Calculated properties

Bi7O5F11 (space group C2, No. 5) (on the r2SCAN structure) was studied in DD-r²SCANH with spin-orbit coupling, where its computed band gap E_g equals 5.79 eV. As measured, it has a band gap of 4.05 eV (UV-vis diffuse reflectance).

Within G0W0@PBE, TlAsS2 (space group P21/c) (on the r2SCAN+rVV10 structure) is found to have a computed band gap E_g of 2.33 eV. Experimentally, it has a band gap of 1.8 eV (lorandite).

Within HSE06+D3, inverse spinel Fe2MgO4 (space group Imma, No. 74) (remark: D3 may have made this false) is found to have a computed band gap E_g of 2.68 eV.

CsTa3O6(SeO3)2 (space group P-3m1) (on the r2SCAN structure) was studied in DD-RSH-CAM with spin-orbit coupling, where its computed band gap E_g equals 5.72 eV.

Within r²SCAN with spin-orbit coupling, monazite LaPO4 (on the r2SCAN structure) is found to have a computed band gap E_g of 5.34 eV. When it is measured, the band gap is 8.7 eV.

Within G0W0@r²SCAN+U with spin-orbit coupling, NiPS3 (space group C2/m) (on the r2SCAN+rVV10 structure) is found to have a computed band gap E_g of 3.37 eV. Experiment gives it a band gap of 1.6 eV (monoclinic, approximate).

ZnAs (space group Pbca, No. 61) was studied in HSE, where its computed band gap E_g equals 0.92 eV. When it is measured, the band gap is 0.9 eV (diffuse reflectance).

Within LC-ωPBE, Sn2K2S5 (space group C2/c, No. 15) (on the r2SCAN+rVV10 structure) is found to have a computed band gap E_g of 7.16 eV. Measurements on it find a band gap of 2.36 eV (monoclinic).

Within vdW-DF3-opt2, Lu7CsS11 (space group Cmce, No. 64) is found to have a computed band gap E_g of 1.72 eV.

Bi12SiO20 (space group I23) (on the r2SCAN structure) was studied in r²SCANh, where its computed band gap E_g equals 3.58 eV. Experimentally, it has a band gap of 3.4 eV (80 K, photocurrent excitation).

Within GGA-PBEsol, jeppeite (K2Ti6O13) (space group C2/m) is found to have a computed band gap E_g of 2.91 eV. Experimentally, it has a band gap of 3.5 eV (powder).

orthorhombic perovskite InLaO3 (on the r2SCAN structure) was studied in DD-r²SCANH with spin-orbit coupling, where its computed band gap E_g equals 5.24 eV.

Al2Mg3Si3O12 (space group Ia-3d, No. 230) (on the r2SCAN structure) was studied in LC-ωPBE, where its computed band gap E_g equals 12.82 eV. Experimentally, it has a band gap of 8.7 eV (pyrope, 300 K, normal-incidence specular reflectance).

Within CAM-B3LYP, KH3Se2O6 (space group Pbcn, No. 60) (on the r2SCAN+rVV10 structure) is found to have a computed band gap E_g of 9.27 eV. In the lab, it shows an optical gap of 4.88 eV (single crystal, 293 K, optical absorption edge).

Within HSEsol, rhombohedral CsGeCl3 (space group R3m, No. 160) is found to have a computed band gap E_g of 2.57 eV.

tetrahedrite Cu12Sb4S13 was studied in r²SCANh, where its computed band gap E_g equals 0.00 eV.

Within HISS, K2CuIn3Se6 (space group C2/c) (on the r2SCAN+rVV10 structure) is found to have a computed band gap E_g of 2.25 eV.

orthoferrite FeYbO3 was studied in HSE, where its computed band gap E_g equals 3.66 eV. In the lab, FeYbO3 (Pnma) shows an optical gap of 2.1 eV (orthorhombic).

Within HSE, olivine-type Al2BeO4 (on the r2SCAN structure) is found to have a computed band gap E_g of 8.31 eV. In the lab, Al2BeO4 (Pnma) shows a band gap of 9.0 eV (chrysoberyl, single crystal).

Within r²SCAN+D4, CsOH (space group Cmc2_1, No. 36) is found to have a computed band gap E_g of 4.52 eV.

Within B3LYP, elpasolite BiNaCs2Cl6 is found to have a computed band gap E_g of 5.00 eV. Experiment gives it an optical gap of 3.42 eV (UV-vis absorption).

X2-Y2SiO5 (space group C2/c) was studied in B3LYP, where its computed band gap E_g equals 6.71 eV. As measured, Y2SiO5 (C2/c) has an optical gap of 6.69 eV (8 K).

Within r²SCANh, wurtzite-stannite MgCu2SiS4 is found to have a computed band gap E_g of 2.97 eV. In the lab, MgCu2SiS4 (Pmn21) shows a band gap of 3.2 eV (orthorhombic).

Within r²SCAN0, alpha-Bi2Se3 is found to have a computed band gap E_g of 1.79 eV. In experiments on it, the band gap is 0.3 eV (rhombohedral, single crystal).